With r²SCAN, we obtain for intermetallic Zr<sub>2</sub>Nb<sub>3</sub>Re in #166 a volume per atom of 19.4 A^3/atom.
Calculations on intermetallic SmMgCo in #63 with r²SCAN yield a volume per atom of 22.7 A^3/atom.
Calculations on the lithium barium bismuth oxide LiBa<sub>4</sub>Bi<sub>3</sub>O<sub>11</sub> in #38 with r²SCAN yield a volume per atom of 17.1 A^3/atom.
Calculations on the strontium titanium niobium oxide Sr<sub>2</sub>Ti<sub>3</sub>Nb<sub>4</sub>O<sub>18</sub> in #14 with r²SCAN yield a volume per atom of 12.3 A^3/atom.
With r²SCAN, we obtain for Na2TlGdCl6 in #148 a volume per atom of 30.4 A^3/atom.
Calculations on Mn<sub>13</sub>Al<sub>4</sub>Ge<sub>2</sub>Sb<sub>2</sub>O<sub>28</sub> in #12 with r2SCAN+U yield a volume per atom of 11.9 A^3/atom.
Calculations on intermetallic ZrIrAl in #38 with r²SCAN yield a volume per atom of 16.9 A^3/atom.
When BaSeO4 (Pnma) is measured, the volume is 15.65 Å³/atom (diffraction). Calculations on BaSeO4 in Pnma with r2SCAN+rVV10 yield a volume per atom of 15.5 A^3/atom.